First-principles data

1. cubic Ba<sub>2</sub>SbTaO<sub>6</sub> in #225: MACE-MPA-0 (machine-learned potential) average volume per atom 15.9 Å³ per atom
2. Pr2CuS4 in I4/mmm: GGA-PBEsol average volume per atom 20.1 Å³ per atom
3. orthorhombic KTiOTe in #25, (010)-plane biaxial strain: -2%: GGA-PBE average volume per atom 26.9 Å³ per atom
4. PbIn2S2Te2 in R3m: rev-vdW-DF2 average volume per atom 27.9 Å³ per atom
5. tetragonal Sr<sub>2</sub>CuCl<sub>4</sub>I<sub>2</sub> in #139, pressurized to 4.5 GPa: r²SCAN (remark: doubtful) average volume per atom 28.2 Å³ per atom
6. trigonal SiC in #156, +1% strain applied along the [0001] axis: PET-OMat-S (machine-learned potential) average volume per atom 10.6 Å³ per atom [experimental value: unstrained SiC (R3m): volume 10.33 Å³/atom (diffraction)]
7. orthorhombic Mn<sub>3</sub>Ni<sub>3</sub>Sn<sub>2</sub> in #38, (001)-plane biaxial strain: -2.4%: GGA-PBEsol average volume per atom 12.8 Å³ per atom
8. tetragonal FePt<sub>2</sub>Ni in #123: optB86b-vdW average volume per atom 13.5 Å³ per atom
9. beta-MgPd<sub>3</sub> in #221: SevenNet-0 (machine-learned potential) average volume per atom 15.7 Å³ per atom
10. B20 RuGe, pressurized to 2 GPa: BLYP average volume per atom 15.6 Å³ per atom
11. hexagonal ordered W<sub>0.5</sub>Mo<sub>0.5</sub>S<sub>2</sub> in #187, (0001)-plane biaxial strain: -1%: PBE+D3(BJ) average volume per atom 17.1 Å³ per atom
12. orthorhombic TiOHCl in #25, (001)-plane biaxial strain: -0.8%: GGA-PBEsol average volume per atom 11.9 Å³ per atom